Computed values

When BaGeAsP [I2_12_12_1, No. 24] is calculated with r2SCAN, the transverse sound velocity v_t of the polycrystalline aggregate is 2.171 km/s and the elastic-constant Debye temperature T_D is 239.7 K.
We ran HISS on In3NiPd(11-20) [P-3m1, No. 164] (film thickness 8.9 Å) and found that its electronic DOS in a window of about ±0.2 eV centered on the Fermi energy is 0.316 states/eV per atom.
When ZnTi5Sb2(101) [I4/mcm, No. 140] (film thickness 4.6 Å) is calculated with PBEsol, the surface energy σ is 1.6 J m⁻².
We ran MVS on Cu4PtNb [F-43m, No. 216] (remark: doubtful: the average over energy may be far from the value at the Fermi level itself, and can even change the other way) and found that its electronic DOS in a window of about ±0.4 eV centered on the Fermi energy is 0.486 states/eV per atom.
When Al3GaAs4 [P-43m] is calculated with PET-MAD-S 1.6 (machine-learned potential), the G_VRH is 39.88 GPa, the Hill-averaged Young's modulus is 99.79 GPa, the elastic tensor component C11 is 102.6 GPa, the elastic tensor component C12 is 48.92 GPa, the elastic tensor component C44 is 51.98 GPa and the VRH Poisson's ratio is 0.251.
We ran r2SCAN on AuNiLa2Mg4(110) [Amm2, No. 38] (film thickness 9.7 Å) and found that its electronic DOS in a window of about ±0.2 eV centered on the Fermi energy is 0.715 states/eV per atom.
We ran HISS on GaAg2CaS4(100) [I-42m, No. 121] (film thickness 16.9 Å) and found that its work function φ is 7.0 eV.
We ran vdW-DF-C09 on a S-for-Se substitution (SSe) (site 1 of 3) in Zr4MgSe8 [C2/m, No. 12] (on 1 of 16 sublattice sites) (remark: doubtful: it includes the strain energy of another functional's geometry) and found that its substitution energy E_sub is -0.6 eV.
When MnCr4AgSe8 [I-4m2, No. 119] is calculated with WC, the electronic DOS in a window of about ±0.4 eV centered on the Fermi energy is 0.278 states/eV per atom, the near-E_F spin polarization is 85.96 % and the largest local spin magnetic moment μ_spin is 4.372 μ_B.
When Ir2YP2(100) [P4/nmm, No. 129] (film thickness 4.1 Å) is calculated with r²SCAN+D3(BJ)-ATM, the surface energy σ is 1.6 J m⁻².
When Ca4SiGeO8 [Cmmm, No. 65] is calculated with r2SCAN, the E_f is -3.0 eV per atom.
When a neutral vacant Al site (VAl) (site 1 of 2) in Al3La12Mg [P4/mmm, No. 123] (32-atom cell, μ_i = μ_i(pure element)) is calculated with r²SCAN+SOC (remark: doubtful: it includes the strain energy of another functional's geometry), the energy of formation is 2.7 eV.
We ran MACE-MPA-0 (machine-learned potential) on cotunnite-type MnF2 [Pnma, No. 62] (remark: not the ground state) and found that its volume is 12 A^3/atom. Experiment gives MnF2 (P42/mnm) a volume of 13.10 Å³/atom (diffraction).
When a neutral In-on-P antisite (next to 1 Al, 2 Ga and 1 In) in In2GaAlP4 [Pc] (32-atom cell, from the pure elements) is calculated with r2SCAN, the energy of formation is 2.8 eV.
We ran HSE06 on TiZnN2(010) [Pna2_1, No. 33] (film thickness 16.2 Å) and found that its mean nearest-neighbour distance is 1.919 Å, its extent of the slab's atomic coordinates along the surface normal is 14.71 Å and its minimum nearest-neighbour distance is 1.762 Å.
We ran rev-vdW-DF2 on Co5Fe(110) [P4/mmm, No. 123] (film thickness 6.9 Å) and found that its work function φ is 4.9 eV.